Benchmark for C3H5N7O7 (Pc)

Volume: calculated: r2SCAN+rVV10 9.59 Å³/atom | measured: 9.97 Å³/atom (170 K, diffraction)